Calculated properties

Crystal & Symmetry & System & expt. & Functional & Remark & Result \\
\hline
Ca-Ge co-doped wurtzite AlN with 25% Ca and 25% Ge on the cation sites & - & no applied stress, one SQS realization with cell contents Al$_{24}$Ca$_{12}$Ge$_{12}$N$_{48}$ & - & r2SCAN+rVV10 & - & ECN of Al 3.8; mean bond length around Al 1.903 Å; ECN of Ca 4.1; mean bond length around Ca 2.285 Å; ECN of Ge 3.7; mean bond length around Ge 1.870 Å \\
C14 ZrAl$_{2}$ & - & - & formation enthalpy = -147 kJ/mol (give or take 0.024, at 298 K, from a review of thermodynamic studies) & r2SCAN+rVV10//rev-vdW-DF2 & - & E$_{f}$ -0.62 eV/atom \\
TiO$_{2}$ in the rutile structure with Ti partially replaced by La and V (1 and 1, respectively, in 8 formula units) & - & most stable configuration found, cell and ions fully relaxed, P1 symmetry, ideal rutile axes (a ≤ b) & - & DFT (LDA) & the same calculation in PBEsol on the r2SCAN+rVV10 structure missed its lab check; the rutile cell is partly reconstructed & high-frequency dielectric constant along a 5.79; high-frequency dielectric constant along b 5.74; ε$_{∞}$ (E ∥ c) 6.49 \\
a-InGaZnO$_{4}$ & - & In atom (bonded to 6 O; 3.97 Å from the defect) at an O vacancy holding one H (charge -1; as H on metal; the missing O was bonded to 2 Ga and 1 Zn; nearest metals Ga at 1.9 Å, Zn at 2.5 Å, Ga at 2.9 Å, Ga at 3.1 Å and In at 3.6 Å) & - & HSE06 on r2SCAN geometries & such values missed their lab check, which had only other elements; a learned potential made the glass; metals trap two of the electrons, and in HSE06 such forms are almost never as stable as charge +1; includes a lasting rearrangement of the glass & ¹¹⁵In quadrupolar coupling constant C_Q 203 MHz \\
Zn-Hf co-doped wurtzite AlN with 16.7% Zn and 16.7% Hf on the cation sites & - & (0001) film, biaxial strain ε = +2%, one quasi-random cation arrangement in an Al$_{32}$Zn$_{8}$Hf$_{8}$N$_{48}$ cell & - & r2SCAN+rVV10 & not checked against measurements & lattice constant a 3.278 Å; c 4.954 Å \\
the reaction Al(N(CH3)2)2(Cp)* → Al(N(CH3)2)2* + (Cp)* on Al/Sc-terminated Al3Sc(111) & - & - & - & optB88-vdW//rev-vdW-DF2 & this method puts whole depositions too far uphill & reaction energy for separately adsorbed reactants and products -0.78 eV \\
chlorine at the coincidence interface of iridium (111) with silicon-terminated 3C-SiC(111) & - & one impurity atom per 0.77 nm², near-coincidence match of 4:3 surface cells, in-plane rotation 30°, misfit accommodated by straining SiC 1.9% and 1.9% & - & DFT (r2SCAN) & this method missed its lab check; an idealized interface, with no sites tried inside the SiC; the conductor would break within itself first; includes a transfer of charge that parted faces wouldn't have & Rice-Wang embrittlement energy per solute atom, signed negative for embrittlers and positive for cohesion enhancers, solute ending up on the SiC fracture surface -5.81 eV; solute effect on work of separation, ΔW$_{sep}$ per unit area, solute on the SiC cleavage surface -1.21 J m⁻² \\
periclase (MgO) & - & (H$_{i}$ + Al$_{Mg}$) complex, charge 0, atom: Mg with 1 H at 1.72 Å and 6 O at 2.04 to 2.60 Å, 1.7 Å from the defect & - & r2SCAN ΔSCF & such values missed their lab check, which had only other elements; the frozen core may make Mg's shifts 10 to 20% too large & ΔBE(Mg 2p) vs. defect-free bulk -0.18 eV; Mg 2p BE shift due to initial-state effects, relative to the perfect lattice -0.07 eV; ΔE$_{B}$(Mg 2p) due to final-state effects (vs. the pristine host) -0.11 eV \\
gaseous MoCl4Br⁻ & - & triplet, anion of: bromotetrachloromolybdenum & - & B2GP-PLYP-D3(BJ)//ωB97X-D3(BJ) & the singlet is spin-contaminated, so the true gap is probably about twice this & ΔE$_{elec}$(singlet − triplet) 0.37 eV \\
isolated slab with 8 metal-atom layers built from bulk P21/c HfO$_{2}$ in the (110) orientation & - & 2 × (O → 2 F) per face per cell, cell area 38 Å² & - & PBEsol on r2SCAN+rVV10 geometries & not checked against measurements & surface energy (mean of both faces, relative to the crystal and free HF and H2O at 0 K) -0.27 J m⁻²; total energy referenced to the monoclinic (P21/c) bulk crystal and isolated HF and H$_{2}$O at T = 0 K -79.7 meV per cation; formation energy of the F-substituted slab from the clean slab and HF with loss of H$_{2}$O, per O replaced by 2 F (negative if favourable) -2.127 eV; magnitude of the vacuum-level offset between the two faces 0.00 eV \\
the reaction CH2CC* → CHCC* + H* on Si-terminated CoSi2(111) & - & - & - & rev-vdW-DF2 & not checked against measurements & reaction energy for separately adsorbed reactants and products 0.26 eV \\
hydroxylated bixbyite-phase In$_{2}$O$_{3}$(111) with 3.4 × 10¹⁴ bridging OH per cm² & - & band of the O-H stretch of OH bonded to two In (one mode per cell) at the reacting site before the step O-H* + HfCl4 → O-HfCl3* + HCl, cell area 1.8 nm² & - & rev-vdW-DF2 & not checked against measurements & IR intensity per cell with the field normal to the surface 13 km/mol \\
Pb-doped orthorhombic Pbcn HfO$_{2}$ with 6.25% of cation sites doped and charge-compensating O vacancies on 3.12% of O sites & - & no applied stress, one SQS realization with cell contents Hf$_{30}$Pb$_{2}$O$_{62}$ & - & DFT-PBEsol & not checked against measurements & total energy relative to the ferroelectric orthorhombic phase (Pca21) 71.6 meV per formula unit \\
amorphous In-Ga-Zn-O (In:Ga:Zn = 4:2:3) & - & Zn atom (neighbours O at 1.95, 1.96, 1.97 and 2.07 Å; nearest metal Zn at 2.93 Å; 2.36 Å from the defect) at an O vacancy (charge +2; the missing O was bonded to 2 In and 2 Zn; nearest metals In at 2.2 Å, Zn at 2.3 Å, Zn at 2.4 Å, In at 2.5 Å and In at 3.4 Å) & - & LAK ΔSCF on r2SCAN geometries & not checked against measurements; a learned potential made the glass; without the cell's charged background, about 0.2 eV higher per unit of positive charge & zinc 2p core-level binding energy minus its mean value in the film without defects 0.35 eV \\
the aqueous oxidation of the Si-H bond of Si(GeH3)F2-H (a cluster model of SiGe) by peracetic acid & - & 3 further explicit waters, etchant at 1 mol/L, multistep oxidation & - & ωB97M-V/C-PCM//B3LYP-D4 & this method missed its lab check & free energy of the pre-reaction complex with respect to the isolated reactants at 25 °C 30.5 kJ mol⁻¹; Gibbs free energy difference ΔG at 25 °C of transition state 1 (Si-O formation accompanied by H transfer) with respect to the sum of the isolated reactants 38.7 kJ mol⁻¹; ΔG(INT) vs. separated reactants (adduct, 25 °C) 47.6 kJ mol⁻¹; Gibbs free energy of TS2 (H–O formation, Si–H and O–O cleavage, H transfer) relative to the separated reactants at 25 °C 90.1 kJ mol⁻¹; relative Gibbs energy of the post-reaction complex (25 °C, separated reactants as zero) -434.6 kJ mol⁻¹ \\
YCd$_{3}$ & Cmcm & r²SCAN geometry, c < a < b setting & - & hybrid DFT (HSE06) & - & ballistic conductance per unit area across the (111) plane 0.518 ×10¹⁵ S/m² \\
gas-phase electron-impact dissociative ionization e + SiH$_{2}$F$_{2}$ → SiH$_{2}$F⁺ + F + 2e & - & - & - & PBE0-D3(BJ)//ωB97X-D3(BJ) & not checked against measurements & thermodynamic threshold (T = 0 K) 14.74 eV \\
amorphous Al$_{2}$O$_{3}$ with 7.2 OH/nm² & - & MoO2Cl2 adsorbed on a full inhibitor layer of methanethiol (bound by MeSH + OH* → CH3S* + H2O; 4.5 per nm²), 1.11 nm² slab cell, gas phase at 10 Pa & - & transition-state theory on r2SCAN+rVV10 & not checked against measurements; one patch of a glass that a learned potential made; the slab has a lower form; with estimated vibrations & log10 θ$_{mol}$,eq (fractional, non-reactive) at 400 °C -5.7 \\
tetragonal (P42/nmc) Hf0.5Zr0.5O2 with Al on 6.25% of the cation sites, Sc on 6.25% of the cation sites and compensating vacancies on 3.12% of the O sites & - & stress-free, one quasi-random Hf14Zr14Al2Sc2O62 cell & - & r2SCAN+rVV10 & the tetragonal cell is distorted, and is tetragonal only on average & ECN of Sc 6.0; mean bond length around Sc 2.148 Å; ECN of O 3.2; mean bond length around O 2.109 Å \\
interstitial oxygen in an m-HfO$_{2}$(010) stack contacted on both sides by W(110) electrodes & - & in monoclinic HfO$_{2}$, 10.2 Å from the outermost electrode plane at interface 2, 9.4×10¹³ cm⁻² & - & DFT (r2SCAN) & one site in one model & formal charge state of the defect at the electrode's E$_{F}$ -2 e; Bader electrons gained by the electrode from the defect -0.52; Q$_{Bader}$(O) -1.31 e; nearest-neighbour distance of the O atom (O–Hf) 2.04 Å \\
two-atom system of uncharged Sc and Bi in free space & - & ΔE = E$_{pair}$ − ΣE_atom, lowest electronic state identified & - & scalar-relativistic ωB97M-V & not checked against measurements; lacks spin-orbit coupling, which matters here & interaction potential at an internuclear distance of 1.8 Å 8.677 eV; interaction potential at an internuclear distance of 2 Å 2.818 eV; interaction potential at an internuclear distance of 2.2 Å 0.105 eV; interaction potential at an internuclear distance of 2.4 Å -0.861 eV \\
tetragonal (P42/nmc) HfO2 with Y on 3.12% of the cation sites and Nb on 3.12% of the cation sites & - & stress-free, one quasi-random Hf30YNbO64 cell & - & r2SCAN+rVV10 & this method missed its lab check & total energy relative to the ferroelectric orthorhombic phase (Pca21) 68.4 meV per formula unit \\
gaseous SnMeI3 & - & name: triiodo(methyl)tin & - & ωB97X-D3(BJ) & - & Sn–C distance 2.114 Å; Sn–I interatomic distance (central atom to ligand) 2.627 Å; θ(C–Sn–I) 111 deg; I–Sn–I interatomic angle 108 deg \\
Ge(100)-(2×1) with two H per dimer, one on each dimer atom & - & reaction Ge-H* + SiH3Me → Ge-SiH2Me* + H2 (SiH3Me = methylsilane), 1.28 nm² slab cell, gas phase at 10 Pa & - & transition-state theory on rev-vdW-DF2//r2SCAN+rVV10 & this method missed its lab check on sticking probabilities; other bonds change too & Arrhenius activation energy E$_{a}$ with the adsorbed state as initial state, T = 250 °C 1.45 eV; log10 of the forward rate constant from the adsorbed state (s⁻¹) at 250 °C -2.3; log10 of the rate constant of the reverse reaction in s⁻¹ at 250 °C -6.3; log10 of the reaction probability per surface collision at 250 °C -16.0 \\
a-Ga-Zn-O (cation ratio Ga:Zn = 2:1) & - & O atom (bonded to 3 Ga at 1.85 to 1.91 Å), defect-free quenched configuration #2 & - & r2SCAN with semicore states & such values missed their lab check; a learned potential made the glass & C_Q (e²qQ/h) of ¹⁷O 6.17 MHz \\
ionizing electron–TiCl(NH$_{3}$) collision in the gas phase that yields the TiCl cation, a neutral NH$_{3}$ fragment and 2 free electrons & - & - & - & B2GP-PLYP-D3(BJ)//ωB97X-D3(BJ) & not checked against measurements; a ground state's spin is unsure & thermodynamic threshold (T = 0 K) 8.05 eV \\
decomposition of chemisorbed or physisorbed AlH$_{2}$Cl to surface-bound AlH$_{2}$ and Cl on Al/Ir-terminated IrAl(110) & - & - & - & r2SCAN+rVV10//rev-vdW-DF2 & the same calculation in rev-vdW-DF2 missed its lab check & E$_{TS}$ relative to the gas-phase reactant -3.21 eV \\
gaseous Rh(Me-amd)(cod) & - & name: (1,5-cyclooctadiene)(N,N'-dimethylacetamidinato)rhodium & - & binary-encounter-Bethe (BEB) theory on Hartree-Fock orbitals with an ωB97M-V threshold & not checked against measurements; Hartree-Fock's electronic state may differ from DFT's & σ$_{max}$ (total electron-impact ionization) 39.3 Å²; electron energy at the ionization cross section maximum 76 eV \\
product complex of the gas-phase silylation Cu(P(CH3)3)Cp + SiH4 → Cu(P(CH3)3)(SiH3) + CpH & - & multiplicity = 1 & - & ωB97X-D3(BJ) & - & entropy difference ΔS vs. free reactants (298 K, 1 bar) -139.4 J/(mol K); Hirshfeld charge of the first reactant fragment 0.34 e \\
single Ru atom on free-standing ML 1H-WSe$_{2}$ with a pair of nearest-neighbour vacant Se columns & - & at the site where it adsorbs & - & r2SCAN+rVV10 & - & Q$_{B}$(Ru) -0.19 e; Hirshfeld moment on Ru 1.69 μ_B; net magnetic moment (spin) 2 μ_B; shortest ruthenium–tungsten distance 2.46 Å; shortest ruthenium–selenium distance 2.64 Å \\
hexagonal Cu$_{3}$P & - & - & - & rev-vdW-DF2 & not checked against measurements & E$_{f}$ (from solid Cu and black phosphorus) -0.01 eV/atom \\
the gas-phase dissociative electron attachment e⁻ + InHFCl → InFCl + H⁻ & - & - & - & CCSD(T)//ωB97X-D3(BJ) & not checked against measurements & thermodynamic threshold (T = 0 K) 2.19 eV \\